Computed values

Task: estimate the r2SCAN meta-GGA result for trigonal AgScTi2Te6 (P-31m).
Answer: atomic volume 28 Å³/atom

Task: estimate the r2SCAN meta-GGA result for C15 ZrZn2 (Fd-3m).
Answer: maximum magnetic moment on an individual atom 0.70 μB, spontaneous magnetization 0.26 T, magnitude of the spin polarization at the Fermi level 12 % and energy advantage of parallel spin alignment over the best alternative arrangement 51 meV per magnetic atom
Experiment gives it a saturation magnetisation of 0.04 T.

Q: What does r2SCAN meta-GGA give for orthorhombic Pd8Sn16H (Immm)?
A: The ρ_calc is 8.29 g/cc, the E_coh is 3.76 eV/atom and the density of states at the Fermi level is 0.31 per eV per atom.

Task: estimate the r2SCAN meta-GGA result for Co2ZnGa (I4/mmm).
Answer: maximum magnetic moment on an individual atom 1.19 μB, spontaneous magnetization 0.00 T, magnitude of the spin polarization at the Fermi level 0.00 % and energy advantage of parallel spin alignment over the best alternative arrangement -35 meV per magnetic atom

Q: What does r2SCAN meta-GGA give for tetragonal CsOs16Si14Sb2 (P4/mmm)?
A: The bulk elastic modulus is 130 GPa.

Q: What does r2SCAN meta-GGA give for a (001) slab of tetragonal Nb2MoAu2 (I4/mmm) (slab: large)?
A: The ΔE_H* (r2SCAN) is -0.17 eV, the ΔE_Cl* (r2SCAN) is -1.14 eV and the r²SCAN adsorption energy difference ΔE_H* − ΔE_Cl* is 0.97 eV.

Task: estimate the r²SCAN+rVV10 result for Na2HfGeO5 (P4/nmm).
Answer: bulk elastic modulus 91 GPa

Q: What does HSEsol give for monoclinic ordered Cs1.75Li0.25PtBr2Cl4 (Cm)?
A: The net magnetization is 0.0 Bohr magnetons per atom.

Task: estimate the HSE06 hybrid DFT result for triclinic Li2Mo2O7 (P-1).
Answer: calculated E_g^dir 4.29 eV and calculated E_g (with SOC) 4.03 eV

Task: estimate the r²SCAN+rVV10 result for NaTiW5Si12N24 (Pmm2).
Answer: net magnetization 0.0 Bohr magnetons per atom

Task: estimate the r2SCAN meta-GGA result for orthorhombic CdNiTi2O7 (Cmcm).
Answer: bulk elastic modulus 220 GPa

Task: estimate the r2SCAN meta-GGA result for tetragonal MoOsAlSi2 (I4mm).
Answer: G 132 GPa and Young's modulus 329 GPa

Q: What does GW (G0W0@r²SCAN) give for rhombohedral CaMgS2 (R-3m) (start: r²SCAN)?
A: The calculated band gap is 4.8 eV.

Task: estimate the r2SCAN meta-GGA result for the (01-16) surface of Sc2Hf3Ir3Cu2Sn2Sb3 (P3m1).
Answer: γ_surf 1.6 J m-2

Task: estimate the r2SCAN meta-GGA result for a (10-2) slab of monoclinic MnFeSi2 (P21).
Answer: γ_surf 1.9 J m-2

Task: estimate the HSE06 hybrid DFT result for stannite-type CuZn2GaS4.
Answer: atomic volume 19 Å³/atom
Experiment gives it a volume of 19.03 Å³/atom (299 K, diffraction).

Q: What does r²SCAN+rVV10 give for tetragonal Cu3SbTe4 (I-42m)?
A: The E_form is -0.1 eV/atom.

Task: estimate the RPBE result for a (10-10) slab of hexagonal CaMg4Zn (P-6m2) (remark: on the CaMg side of (10−10), next to Ca, Mg and Zn).
Answer: final-state energy E_FS for N2 dissociation (adjacent fragments, RPBE) -1.12 eV

Task: estimate the HSE06 hybrid DFT result for monoclinic KNa11BiNb3O16 (Cm).
Answer: calculated E_g^dir 3.95 eV

Task: estimate the r2SCAN meta-GGA result for monoclinic Y2GaSi (P21/m).
Answer: bulk elastic modulus 82 GPa

Task: estimate the r2SCAN meta-GGA result for tetragonal V3Ni10Cu5Pb2 (P-4m2).
Answer: maximum magnetic moment on an individual atom 0.74 μB, spontaneous magnetization 0.00 T, magnitude of the spin polarization at the Fermi level 0.00 % and energy advantage of parallel spin alignment over the best alternative arrangement -7 meV per magnetic atom

Q: What does r²SCAN+rVV10 give for a (2-1-12) slab of trigonal Cu2Mg8S9 (P-31m)?
A: The γ_surf is 0.6 J m-2.

Q: What does r2SCAN meta-GGA give for a (114) slab of tetragonal Ni4Pd2In2N (I4/mmm) (nonmagnetic calculation)?
A: The vacuum work function is 4.7 eV.

Q: What does r²SCAN+rVV10 give for tetragonal Ag2HgSnS4 (I-4)?
A: The G is 11 GPa and the Young's modulus is 32 GPa.